When NaCl-type gallium telluride is calculated with r²SCAN+rVV10, the volume is 25 Å³/atom. Experiment gives GaTe (C2/m) a volume of 29.94 Å³/atom (diffraction).

We ran G₀W₀@r²SCAN, before the exciton on CsGaS2-mC16 (space group C2/c) and found that its calculated G0W0 band gap without excitonic effects is 5.21 eV.

When Hf2K2N3O2Y (space group R-3m) (temperature: 300) is calculated with Boltzmann equation in PET-MAD, on a structure that the potential relaxed and DFT didn't, the relative coherence contribution to the lattice thermal conductivity at 300 K (BTE, machine-learned potential) is 3.14 %, the τ_4ph⁻¹/τ_tot⁻¹ for heat-carrying phonons at T = 300 K (machine-learned potential, Boltzmann equation) is 12.1 %, the MFP below which phonons contribute 50% of κ_lat at 300 K (ML potential, BTE) is 15.8 nm, the MLIP lattice thermal conductivity in the a direction at 300 K from the phonon BTE is 10.87 W/mK, the phononic thermal conductivity κph parallel to the crystallographic b axis at 300 K from the BTE with a machine learning potential (MLP) is 10.87 W/mK and the MLIP-based BTE lattice thermal conductivity along c at 300 K is 2.06 W/mK.

When AgAuCuTe6Y3 (space group P3) (temperature: 300) is calculated with r²SCAN, the highest principal lattice thermal conductivity (LTC) at 300 K from an r2SCAN phonon BTE calculation is 0.64 W/mK, the mean κ_lat at 300 K with no phonon–isotope scattering (r2SCAN phonon BTE) is 0.58 W/mK, the four-phonon scattering fraction for heat-carrying modes at 300 K from the Boltzmann transport equation with r2SCAN is 23.5 %, the phonon mean free path at 50% cumulative lattice thermal conductivity at 300 K (BTE, r2SCAN) is 33.8 nm, the lattice thermal conductivity κa at 300 K from r2SCAN BTE calculations is 0.64 W/mK and the r2SCAN lattice thermal conductivity κL in the b direction at 300 K from the phonon Boltzmann equation is 0.64 W/mK.